DFT results

1. Na4HgBr4 (I4/m): r2SCAN+rVV10 calculated least direct gap 4.61 eV, calculated band gap with spin-orbit coupling 4.39 eV
2. wurtzite ZnTe (P6_3mc, No. 186): HSE calculated least direct gap 2.35 eV, calculated band gap with spin-orbit coupling 2.03 eV, calculated least direct gap with spin-orbit coupling 2.03 eV [measured: ZnTe (P63mc): band gap 2.3 eV (nanostructure, micro-photoluminescence of single nanowires at room temperature)]
3. NaCoRuCl6 (C2, No. 5): r2SCAN+U calculated least direct gap 0.60 eV
4. In2Te5 (I4/m): HSE calculated least direct gap 1.58 eV, calculated band gap with spin-orbit coupling 1.46 eV, calculated least direct gap with spin-orbit coupling 1.53 eV
5. KFe(SO4)2 (C2/m): GW (G₀W₀@r2SCAN) calculated least direct gap 4.36 eV, calculated band gap with spin-orbit coupling 4.28 eV, quasiparticle weight at valence top 0.72, quasiparticle weight at conduction bottom 0.63
6. KRhO3 (R-3, No. 148): HSE calculated least direct gap 1.76 eV
7. SrBi2FeO6 (R3, No. 146): HSE calculated least direct gap 1.20 eV
8. Na2TlYBr6 (R3, No. 146): HSE calculated least direct gap 4.89 eV, calculated band gap with spin-orbit coupling 4.44 eV, calculated least direct gap with spin-orbit coupling 4.51 eV
9. Rb2MgNp3O12 (R-3m): r²SCAN calculated least direct gap 0.59 eV, calculated band gap with spin-orbit coupling 0.38 eV
10. InAlCrF6 (C2): HSE calculated least direct gap 3.94 eV
11. CsMgGaF6 (Imma, No. 74): HSE calculated least direct gap 8.30 eV, calculated band gap with spin-orbit coupling 8.18 eV
12. K2CoBr5 (I4mm, No. 107): HSE calculated least direct gap 0.63 eV
13. V3MoO6 (R3, No. 146): HSE calculated least direct gap 1.96 eV
14. CaMn2P2 (I4/mmm): HSE calculated least direct gap 1.23 eV
15. C38H34Br2P2Pd (P-1, No. 2): HSE calculated least direct gap 3.42 eV, calculated band gap with spin-orbit coupling 3.31 eV
16. Cs2Tl2MnCl6 (C2/m): HSE calculated least direct gap 4.16 eV, calculated band gap with spin-orbit coupling 3.94 eV
17. CuP2O6 (C2/c, No. 15): HSE calculated least direct gap 4.77 eV
18. Tl2PbCu(NO2)6 (Fmmm): HSE calculated least direct gap 2.34 eV, calculated band gap with spin-orbit coupling 2.17 eV
19. Na2PmSmS4 (P2/m): HSE (remark: 4f levels left out) calculated least direct gap 3.10 eV
20. C15H13Br4NO4 (P-1): HSE calculated least direct gap 3.31 eV, calculated band gap with spin-orbit coupling 3.30 eV
21. Ba3AgNb2O9 (C2/m): HSE calculated least direct gap 2.26 eV
22. BiTeAt (P3m1): HSE calculated least direct gap 1.50 eV, calculated band gap with spin-orbit coupling 0.08 eV, calculated least direct gap with spin-orbit coupling 0.08 eV
23. K2Tl2OsO6 (C2/m): HSE calculated least direct gap 1.02 eV, calculated band gap with spin-orbit coupling 0.83 eV, calculated least direct gap with spin-orbit coupling 0.90 eV
24. Ca2AgNpO6 (C2/m, No. 12): HSE calculated least direct gap 1.88 eV